First-principles data

PET-OMAD-S (machine-learned potential) gives hexagonal SnGaHf4N2 [P-6m2] (remark: without LO-TO splitting) a highest Γ-point phonon frequency of 519 cm-1.

HSE06+D3 gives monoclinic Cd4IBr7 [Pm] a calculated bandgap energy of 3.26 eV.

PBEsol predicts that a (110) slab of cubic InCu2Ce [Fm-3m] (t_film = 4.7 Å) has a spin polarisation near the Fermi level of 76.10 % and a largest atomic spin magnetic moment of 0.824 μ_B.

HSE06 predicts that Pd substituting for Pt (8-fold site) in Pt2Te [C2/m] (1 in 24) has a DOS within ~0.4 eV of EF of 0.368 states/eV per atom.

r2SCAN gives CoPt3 [Pm-3m] a DOS within ~0.4 eV of EF of 0.792 states/eV per atom, a spin polarisation near the Fermi level of -18.56 % and a largest atomic spin magnetic moment of 2.289 μ_B. In experiments on it, the ordered moment is 1.64 μB (for Co, polarized neutron diffraction).

PBEsol+SOC predicts that a (001) slab of scheelite gadolinium vanadate (t_film = 5.6 Å) has an electron affinity of 4.30 eV.

LDA gives a Tl-on-Cd substitution (Tl_Cd) in monoclinic Zn2CdTe3 [Cc] (substituted fraction x = 1/6) (remark: doubtful: it includes the strain energy of another functional's geometry) a ΔE_sub of 1.24 eV.

r2SCAN predicts that a neutral Sc antisite on the Co site (Sc_Co) in cubic GaNiCoSc [F-43m] (32-atom supercell) has a DOS within ~0.4 eV of EF of 0.341 states/eV per atom, a spin polarisation near the Fermi level of 55.16 %, a total magnetic moment per cell of 8.427 μ_B and a largest atomic spin magnetic moment of 1.323 μ_B.

LDA gives rhombohedral Al5Mn2 [R-3m] a DOS within ~0.4 eV of EF of 0.449 states/eV per atom.

SCAN gives monoclinic Mg2Cu4SiGeSe7S [Pm] (remark: doubtful: it includes the strain energy of another functional's geometry) a formation energy per atom of -0.60 eV atom⁻¹.

PBEsol predicts that a neutral C vacancy (next to 3 Ti and 3 W) in Ti2WTa2C5 [R3m] (40-atom cell, from the pure elements) has a formation energy of 0.15 eV.

LDA predicts that a (100) slab of orthorhombic NiIr2Ca2 [Immm] (t_film = 8.7 Å) has a workfunction of 2.87 eV.

AM05 predicts that a neutral Sc-on-Ga antisite in Sc6Ga2O [Fm-3m] (36-atom cell) has a DOS within ~0.4 eV of EF of 0.972 states/eV per atom.

LDA gives cubic ZnNi4Mg [F-43m] a DOS within ~0.4 eV of EF of 0.947 states/eV per atom.

AM05 gives a (110) slab of tetragonal CaSr2 [I4/mmm] (t_film = 14.5 Å) a DOS within ~0.2 eV of EF of 1.267 states/eV per atom.

PBEsol gives a (11-20)-cut slab of PbAgLa (~7 Å thick) a DOS within ~0.2 eV of EF of 0.815 states/eV per atom.